DFT results

Compound, Symmetry, System, Functional, Theoretical bandgap energy [eV], lab value
AlLaTe₂, "Pm, No. 6", -3.6% strain applied along the [001] axis, SCAN0, 1.5, -
IrSr₂H₅, "I4mm, No. 107", +2.4% strain applied along the [001] axis, evGW@r2SCAN, 1.9, -
Pb₂HfGeO₈, "Cmm2, No. 35", -, evGW0@r2SCAN, 1.3, -
Zr2CTe, P63/mmc, -, GGA-PBEsol, 0.0, -
Pt, "Fm3̄m, No. 225", +2% strain applied along the [001] axis, HISS, 0.0, "unstrained Pt (Fm-3m): band gap = 0 eV (a metal, no gap)"
B₂PN, "P4̄m2, No. 115", -, LDA (VWN), 0.5, -
Ag₃AuTi₂, "P4mm, No. 99", lattice fixed to that of Sc₂AuAg₃, r2SCAN+rVV10, 0.0, -
VO₂F, "Imma, No. 74", lattice fixed to that of TaO₂F, HISS, 1.5, -
CdZnSi₂As₄, "I4̄, No. 82", -, HSE, 1.7, -
ZnMg₃O₄, "Pmmm, No. 47", -1% strain applied along the [010] axis, HSE, 4.9, -
Sr₄SSe₃, "Pmmm, No. 47", lattice fixed to that of Ba₄SSe₃, GGA-PBEsol, 2.3, -
PdSe₂, "P2₁/c, No. 14", (001) plane strained biaxially by -2%, optB88-vdW, 0.2, "unstrained PdSe2 (layered pentagonal, Pbca): band gap = 0.5 eV (optical transmission and reflection)"